According to DFT (r2SCAN), MnIrPtGa (space group I-4m2) has a unit cell dimension a of 4.039 Å and a c of 6.980 Å.
At the PET-OMat-S (machine-learned potential) level, Sn₃RuFe₂ (space group #74) shows a formation energy from the elements of 0.0 eV/atom.
According to MACE-MPA-0 (machine-learned potential), MnY₂MgB (space group #123) has a Hill-averaged shear modulus GH of 28.01 GPa, a Young's modulus (Voigt–Reuss–Hill average) of 69.06 GPa, a single-crystal elastic constant C11 of 130.3 GPa, a single-crystal elastic constant C12 of 15.64 GPa, a single-crystal elastic constant C13 of 11.90 GPa and a single-crystal elastic constant C33 of 67.47 GPa.
According to N12, a neutral missing H atom in LiOH (space group #129) (24-atom cell, from the pure elements) (remark: doubtful: it includes the strain energy of another functional's geometry) has a formation enthalpy of 3.0 eV.
At the rVV10 level, TaTe₂ (space group #187) shows an average volume per atom of 28 Å^3/atom. Measurements on TaTe2 (C2/m) find a volume of 26.32 Å³/atom (diffraction).
At the DFT (r2SCAN) level, ordered Mg₀.₅Cd₀.₅S₀.₇₅Te₀.₂₅ (space group #160) shows a harmonic mean of the directional hole effective masses of 0.484 m₀.
According to SevenNet-0 (machine-learned potential), SnAgAu₄ (space group #12) has an average volume per atom of 19 Å^3/atom.
According to rMS-RPBEl, a substitutional Au impurity at the Ag site in AgW₄ (space group #87) (1 in 5) has a N(E) within ~0.4 eV of EF of 0.758 states/eV per atom.
According to DFT (r2SCAN), the Ag₈Rh(110) surface (space group #139) (12.0 Å film) has a workfunction of 4.2 eV.
According to DFT (r2SCAN), a substitutional Ge impurity at the P site in ordered ZnSiP₀.₅As₁.₅ (space group #5) (1 in 4) has a calculated largest eigenvalue gap in the neighborhood of the Fermi level of 1.146 eV and a calculated highest occupied to lowest unoccupied eigenvalue gap of 0.000 eV.
At the MS-B86bl level, a substitutional Pb impurity at the Si site in Ni₂NpSi₂ (space group #139) (1 in 16) (remark: doubtful: it includes the strain energy of another functional's geometry) shows an energy of substitution of 2.2 eV.
According to PBE0, MgCdZnO3 (space group P-4m2) has a calculated largest eigenvalue gap in the neighborhood of the Fermi level of 2.967 eV and a calculated highest occupied to lowest unoccupied eigenvalue gap of 2.967 eV.
At the LC-ωPBE level, a substitutional Mn impurity at the Re site (7-fold site) in ReI₃ (space group #11) (1 in 6) shows a cell spin magnetic moment of 0.000 Bohr magnetons.
At the MGGAC level, Fe₂CrMn₅Mo₄ (space group #12) (remark: doubtful: the average over energy may be far from the value at the Fermi level itself, and can even change the other way) shows a N(E) within ~0.4 eV of EF of 1.180 states/eV per atom.
According to MS0, BaAu2SnS4 (space group I222) has an electron effective mass of 0.42 m₀.
According to DFT (r2SCAN), the TlCs₂Cl₅(100) surface (space group #107) (11.6 Å film) has an EA of 4.8 eV.
According to DFT (r2SCAN), neutral Ga on the Pt site (next to 2 Ga) in GaPt₃Sr₄ (space group #25) (32-atom cell) has a max. displacement of host atoms of 0.074 Å.
According to DFT (r2SCAN), a substitutional Sb impurity at the Mg site (site 2 of 2) in WZnMg₂O₆ (space group #146) (1 in 8) (remark: doubtful) has a calculated largest eigenvalue gap in the neighborhood of the Fermi level of 1.721 eV.
At the DFT (LDA) level, Ga substituting for Al (site 3 of 3) in MnCo3Al2 (space group P-3m1) (1 in 12) shows a N(E) within ~0.4 eV of EF of 0.679 states/eV per atom, a spin polarisation of the electronic states near the Fermi level of 49.10 %, a cell spin magnetic moment of 24.57 Bohr magnetons and a largest local spin magnetic moment μ_spin of 2.667 Bohr magnetons.
At the DFT (LDA) level, ordered Ta₀.₅Nb₀.₅ (space group #166) shows a calculated band gap of 0.0 eV.
According to hybrid DFT (HSE06), a slab cut parallel to the (001) plane of Ni₄Pt₅ (about 8 Å thick ({210} on the underlying cubic axes), with Cu for the outermost Ni) has a magnetization M of 0.4 μ_B/atom.
According to DFT-PBEsol, a substitutional As impurity at the Si site (next to 5 Ni, 2 Pd and 2 Pt) in Ni₅Pd₂PtSi₄ (space group #6) (1 in 8) has a N(E) within ~0.4 eV of EF of 0.266 states/eV per atom.
According to SevenNet-l3i5+D3(BJ) (machine-learned potential), a substitutional Ge impurity at the In site (site 1 of 2) in AlIn₃Sc₂N₆ (space group #10) (1 in 6) has an energy of substitution of 0.2 eV.
According to HSE06+D3(BJ), a 2D form of GeTiTe₃ (space group #148) (1 layer) has a magnetization M of 0.2 μ_B/atom.